Task: estimate the LDA (VWN) result for monoclinic Cu$_3$Ag$_5$ [P2/m] (under biaxial strain of +1.6% in the (001) plane).
Answer: density of electronic states g(E) within roughly 0.2 eV on either side of the Fermi level 0.314 states/eV per atom

Q: What does optB88-vdW give for monoclinic TaHfSeTe$_3$ [Pm] (under biaxial strain of +1% in the (001) plane)?
A: The density of electronic states g(E) within roughly 0.2 eV on either side of the Fermi level is 0.477 states/eV per atom.

Q: What does rev-vdW-DF2 give for trigonal In$_2$Au$_3$PdCa$_2$ [P3m1] (under biaxial strain of -1% in the (0001) plane)?
A: The density of electronic states g(E) within roughly 0.2 eV on either side of the Fermi level is 0.480 states/eV per atom.

Task: estimate the r2SCAN meta-GGA result for L21 AlFeCo$_2$ (under biaxial strain of +0.8% in the (110) plane).
Answer: density of electronic states g(E) within roughly 0.2 eV on either side of the Fermi level 0.309 states/eV per atom, average Fermi velocity 5.626 10⁵ m/s, spin polarisation near the Fermi level 20.51 %, maximum local spin moment 2.957 μ_B, orbital contribution to the magnetic moment of the most magnetic element 0.037 μ_B and strain energy 2.018 meV/atom
Experimentally, CoFe0.5Al0.5 (Pm-3m) has an ordered moment of 2.68 μB (film, 10 nm, for Fe, 300 K, XMCD sum rules).

Task: estimate the DFT (PBEsol) result for tetragonal Li$_3$SbS$_4$ [I4/mmm] (at 4.5 GPa).
Answer: density of electronic states g(E) within roughly 0.2 eV on either side of the Fermi level 0.490 states/eV per atom

Q: What does DFT-LDA give for orthorhombic InPSTe$_2$ [Imm2] (at 1 GPa) (remark: doubtful)?
A: The density of electronic states g(E) within roughly 0.2 eV on either side of the Fermi level is 0.396 states/eV per atom.

Q: What does DFT (PBEsol) give for orthorhombic Ni$_4$PdPtRu$_2$ [Pmm2] (under biaxial strain of -2% in the (010) plane)?
A: The density of electronic states g(E) within roughly 0.2 eV on either side of the Fermi level is 1.666 states/eV per atom, the strain energy is 10.16 meV/atom and the average in-plane stress (σ$_{xx}$ + σ$_{yy}$)/2 (tensile > 0) is -6.839 GPa.

Task: estimate the r2SCAN meta-GGA result for Ba2LaCoO6 [Fm-3m].
Answer: density of electronic states g(E) within roughly 0.2 eV on either side of the Fermi level 0.536 states/eV per atom, spin polarisation near the Fermi level -99.99 % and maximum local spin moment 1.482 μ_B

Task: estimate the r2SCAN-L result for monoclinic Ir$_6$Ru$_2$Cr [C2/m] (under biaxial strain of -0.8% in the (001) plane).
Answer: density of electronic states g(E) within roughly 0.2 eV on either side of the Fermi level 0.934 states/eV per atom

Task: estimate the HSE06 hybrid DFT result for Ti3Pd5 [P4/mmm].
Answer: density of electronic states g(E) within roughly 0.2 eV on either side of the Fermi level 0.357 states/eV per atom

Task: estimate the GAM result for tetragonal CuPt$_4$Ni$_3$ [P4/mmm].
Answer: density of electronic states g(E) within roughly 0.2 eV on either side of the Fermi level 1.337 states/eV per atom, spin polarisation near the Fermi level -69.50 % and maximum local spin moment 0.899 μ_B

Q: What does r2SCAN meta-GGA give for trigonal MoVCrN$_3$ [P3m1]?
A: The density of electronic states g(E) within roughly 0.2 eV on either side of the Fermi level is 0.724 states/eV per atom, the spin polarisation near the Fermi level is 28.57 % and the maximum local spin moment is 2.228 μ_B.